Computed values

With RPBE, we obtain for NiWO4 (space group P2/c) a formation energy per atom of -1.5 eV/atom. In the lab, NiWO4 (P2/c) shows a formation enthalpy of -1128.8 kJ/mol (monoclinic, 298 K).

Calculations on hexagonal In2BP3O12 (space group P63/m, #176) with r2SCAN yield an a-axis length of 8.205 Å and a lattice parameter c of 7.800 Å. In the lab, it shows a = 8.17, c = 7.737 Å (293 K, diffraction).

Calculations on ZnSe with PBE+D3 yield a zone-centre transverse optical phonon frequency of 208 cm^-1. As measured, it has a zone-centre TO phonon of 213 cm⁻¹.

Calculations on orthorhombic HgCdSBr (space group Cmmm, #65) with RPBE yield a calculated minimum vertical gap between the valence and conduction bands of 2.07 eV.